ZnO, -2.25% biaxial strain in the (10-10) plane; Tersoff (force field); volume: 12 Å³ per atom [experimental value: unstrained ZnO (P63mc): volume = 11.90 Å³/atom (293 K, diffraction)]
tetragonal GaCd2AgTe4 in No. 121; PBEsol; lowest optical phonon at the zone centre (negative if imaginary): 32.35 cm⁻¹
rutile-type IrO2, +2% uniaxial strain along [100]; r²SCAN; volume: 11 Å³ per atom [experimental value: unstrained IrO2 (P42/mnm): volume = 10.68 Å³/atom (diffraction)]
tetragonal Ga2SrPo4 in No. 97; r²SCAN; volume: 36 Å³ per atom
rhombohedral AgLu2C in No. 166; PBEsol; resistivity times mean free path, ρλ (mean over directions): 11.77 10⁻¹⁶ Ω m²; resistivity times mean free path, ρλ (in the basal plane): 10.46 10⁻¹⁶ Ω m²; resistivity times mean free path, ρλ (along c): 15.67 10⁻¹⁶ Ω m²; Poisson's ratio (Hill average): 0.295; longitudinal speed of sound in a polycrystal: 3.701 km/s; transverse speed of sound in a polycrystal: 1.994 km/s
rhombohedral Bi2SnSe2Te2 in No. 160; LDA; volume: 30 Å³ per atom
orthorhombic PbBePAs in No. 24; PBEsol (remark: without LO-TO splitting); top optical phonon: 564 cm⁻¹
hexagonal ZnCsP in No. 187; LDA; theoretical smallest direct gap: 0.578 eV
trigonal ordered Cd0.25Zn0.75S in No. 156; r²SCAN+D3(BJ); volume: 21 Å³ per atom
hexagonal CuLa2Si3 in No. 187; LDA (remark: doubtful: it includes the strain energy of another functional's geometry); energy of formation: -0.7 eV per atom
tetragonal Nb3S2 in No. 139; r²SCAN+D3(BJ); density: 6.724 g/cm³; mean distance to the nearest neighbour: 2.555 Å; lattice constant a: 3.333 Å; lattice constant c: 15.24 Å; mean distance from the Nb site to its first shell of neighbours: 2.915 Å
tetragonal SbSeO in No. 139; PBEsol (remark: doubtful: two programs disagree under PBEsol); lowest optical phonon at the zone centre (negative if imaginary): -47.30 cm⁻¹
RuCuAl4 in P4/mcc; rev-vdW-DF2; density of states within about 0.4 eV of the Fermi level: 0.543 states/eV per atom
Zn3CdAl4As4O4 in P1; r²SCAN+rVV10; hole mass (harmonic mean over directions): 0.661 m_e; energy of mixing from ZnAlAsO and CdAlAsO in the Pca21 structure: -1.720 meV/atom
NaMoCl6 in R-3, +3% uniaxial strain along [0001], other dimensions held; PBEsol; density of states within about 0.2 eV of the Fermi level: 0.699 states/eV per atom; spin polarisation near the Fermi level: 99.45 %; largest spin moment on one atom: 0.728 μB; energy relative to the unstrained cell: 1.405 meV/atom; uniaxial stress, positive in tension: 0.548 GPa
rhombohedral GaNb2C in No. 160; HSE06; lowest optical phonon at the zone centre (negative if imaginary): 114.0 cm⁻¹
rhombohedral SnSb2Te4 in No. 166, -0.5% uniaxial strain along [1-100]; r²SCAN+rVV10 (remark: without LO-TO splitting); top optical phonon: 169 cm⁻¹ [experimental value: unstrained SnSb2Te4 (R-3m): highest zone-centre phonon = 160.9 cm⁻¹ (Raman scattering)]
hexagonal WSi2, +0.8% uniaxial strain along [11-20]; M06-HF; theoretical smallest direct gap: 5.841 eV
Rh2CuGe in Fm-3m; optB86b-vdW (remark: without LO-TO splitting); top optical phonon: 226 cm⁻¹
tetragonal Al3AgNiPt in No. 99, on the lattice of PtNiCuAl3; r²SCAN; mean distance to the nearest neighbour: 2.530 Å; mean distance from the Ag site to its 14 nearest neighbours: 2.802 Å
Al4P3As in P-4m2; PBEsol; energy of formation: -0.5 eV per atom
tetragonal Ag8ScZr in No. 83; HSE06; theoretical band gap: 0.0 eV
rhombohedral Al4C3, -0.75% biaxial strain in the (11-20) plane; DD-r²SCANH; theoretical smallest direct gap: 3.126 eV
tetragonal Al3P2N in No. 119; PBEsol (remark: without LO-TO splitting); top optical phonon: 530 cm⁻¹